Simulation summary

When Mo$_{2}$SSe$_{3}$ (space group #6) is calculated with rev-vdW-DF2, the atomic volume is 20.4 Å³/atom.

We ran PET-OMat-S (machine-learned potential) on HfSe (space group Cmcm) and found that its formation enthalpy is -1.06 eV per atom.

We ran PBEsol on BaSrCd4O6 (space group C2/m) (remark: doubtful) and found that its harmonic mean of the directional hole effective masses is 1.118 m₀.

When Ca8Mg5Zn (space group Cmmm) (at 4 GPa) is calculated with r2SCAN, the electronic DOS in a window of about ±0.4 eV centered on the Fermi energy is 0.713 states/eV per atom.

We ran rVV10 on KrF3 (space group P21/c) and found that its atomic volume is 16.4 Å³/atom.

We ran PBEsol on Ge$_{2}$SnSSe$_{2}$ (space group #5) (C2 atomic arrangement with 50% mixed pairs) (remark: doubtful: it relaxed to a cell whose proportions differ from the given one's by over 8%) and found that its formation enthalpy is -0.30 eV per atom.

We ran PBEsol on Y4N2STeSe (space group P-1) (P-1 order with 80% unlike pairs) and found that its atomic volume is 22.3 Å³/atom.

When KCuSe (potassium copper selenide) (space group #194) is calculated with PBEsol, the formation enthalpy is -0.67 eV per atom.

We ran MS-PBEl on Ag (metallic silver) (+0.75% isotropic strain within the (111) plane) (remark: doubtful: the k-mesh, or the interpolation on it, may be too coarse) and found that its atomic volume is 17.3 Å³/atom. Experiment gives unstrained Ag (Fm-3m) a volume of 16.87 Å³/atom (diffraction).

When BaPbUCoO$_{6}$ (space group #129) is calculated with r2SCAN, the highest spin magnetic moment among all atomic sites is 2.506 μB and the total-energy difference E − E(ordered F-43m) is 21.02 meV per atom.

We ran mBEEF on Sc$_{2}$CoAs (scandium cobalt arsenide) (space group #38) (-1.2% isotropic strain within the (010) plane) and found that its electronic DOS in a window of about ±0.2 eV centered on the Fermi energy is 0.721 states/eV per atom and its ⟨v$_{F}$⟩ is 2.292 10⁵ m/s.

When L12 FePd3 (space group Pm-3m) (-2.4% uniaxial strain along [110]) is calculated with PBEsol, the density ρ is 11.18 g/cc, the average nearest-neighbour interatomic distance is 2.644 angstrom, the minimum first-shell distance around Pd is 2.644 angstrom, the longest Pd bond length in the first coordination shell is 2.713 angstrom and the mean transverse strain ε$_{trans}$ is 0.738 %.

We ran rVV10 on Sr$_{3}$Bi$_{2}$S$_{4}$Te$_{2}$ (space group #166) and found that its K$_{0}$ is 40 GPa.

We ran HSE06 on Ga$_{4}$STe$_{5}$ (space group #12) and found that its computed band-gap energy is 0.00 eV.

When Ga2TeSe (space group P-3m1) (P-3m1 order with 17% unlike pairs) is calculated with r²SCAN+D3(BJ), the harmonic mean of the directional hole effective masses is 0.224 m₀ and the total-energy difference E − E(ordered P63mc) is 0.023 meV per atom.

When HfTi2P4 (space group Immm) is calculated with BLYP, the electronic DOS in a window of about ±0.2 eV centered on the Fermi energy is 0.453 states/eV per atom.

We ran r2SCAN on PtNi3Si4 (space group Cmc21) and found that its atomic volume is 12.8 Å³/atom.

We ran LDA on CoAu3Ta4 (space group P-3m1) (remark: without LO-TO splitting) and found that its highest Γ-point phonon frequency is 232 cm⁻¹.

When Hf$_{2}$Ta$_{2}$C$_{3}$ (hafnium tantalum carbide) (space group #12) is calculated with SG4 (remark: doubtful: it includes the strain energy of another functional's geometry), the formation enthalpy is -0.86 eV per atom.

We ran HSE06 on MnIn2Al6 (space group P-62c) and found that its electronic DOS in a window of about ±0.4 eV centered on the Fermi energy is 0.326 states/eV per atom, its spin polarization near the Fermi level is -1.62 % and its highest spin magnetic moment among all atomic sites is 3.947 μB.

When the Co-Cu-Ni compound CoCu$_{3}$Ni$_{4}$ (space group #123) is calculated with PBEsol, the magnetic moment is 0.37 Bohr magnetons per atom.

When the Cu-Ag compound Cu$_{8}$Ag$_{3}$ (space group #12) is calculated with SevenNet-0 (machine-learned potential), the shear modulus (VRH average) is 30.99 GPa, the E$_{VRH}$ is 85.51 GPa, the Poisson's ratio (Voigt–Reuss–Hill average) is 0.380, the aggregate compressional wave velocity V$_{P}$ is 4.148 km/s, the polycrystalline transverse sound velocity is 1.827 km/s and the Debye temperature (elastic) is 257.7 K.

We ran PBEsol on AgBaCoH6 (space group F-43m) (remark: doubtful) and found that its harmonic mean of the directional hole effective masses is 3.191 m₀.

We ran PET-OMAD-S (machine-learned potential) on the Sr-Ca-Hg compound Sr$_{4}$CaHg (space group #123) and found that its shear modulus (VRH average) is 10.43 GPa, its E$_{VRH}$ is 25.82 GPa, its elastic tensor component C$_{11}$ is 35.29 GPa, its elastic tensor component C$_{12}$ is 5.34 GPa, its elastic tensor component C$_{13}$ is 11.25 GPa and its elastic tensor component C$_{33}$ is 22.47 GPa.

When Ga$_{2}$B$_{2}$As$_{3}$Sb (space group #156) is calculated with HSE06, the Debye temperature (elastic) is 360.3 K.

When Nb$_{2}$FeCoNi$_{2}$GaAl (space group #25) is calculated with r2SCAN, the density ρ is 8.075 g/cc, the average nearest-neighbour interatomic distance is 2.574 angstrom, the lattice constant a is 4.210 angstrom, the unit cell dimension b is 4.211 angstrom, the lattice constant c is 5.970 angstrom and the average nearest-neighbor distance at the 8-coordinate Nb site is 2.581 angstrom.

When KSbBr$_{4}$ (space group #12) is calculated with TASK (remark: doubtful), the average electron effective mass is 0.73 m₀.

We ran r2SCAN on NpCuSbO (space group #129) and found that its electronic DOS in a window of about ±0.2 eV centered on the Fermi energy is 0.742 states/eV per atom, its spin polarization near the Fermi level is 74.42 % and its highest spin magnetic moment among all atomic sites is 3.469 μB.

We ran RPA@PBEsol on the V-Au compound VAu (space group #221) (remark: doubtful: it includes the strain energy of another functional's geometry) and found that its formation enthalpy is 0.10 eV per atom.

We ran r2SCAN on Na$_{4}$AuH$_{3}$ (sodium gold hydride) (space group #69) and found that its average electron effective mass is 0.38 m₀.

When K$_{2}$CdSnI$_{6}$ (potassium cadmium tin iodide) (space group #146) (+2% isotropic strain within the (0001) plane) is calculated with PBEsol, the harmonic mean of the directional hole effective masses is 0.686 m₀, the E$_{strained}$ − E$_{unstrained}$ is 2.405 meV per atom and the average in-plane stress (tensile positive) is 0.486 GPa.

When Ga$_{5}$Al$_{3}$N$_{8}$ (gallium aluminum nitride) (space group #38) is calculated with HSE06, the computed band-gap energy is 3.80 eV.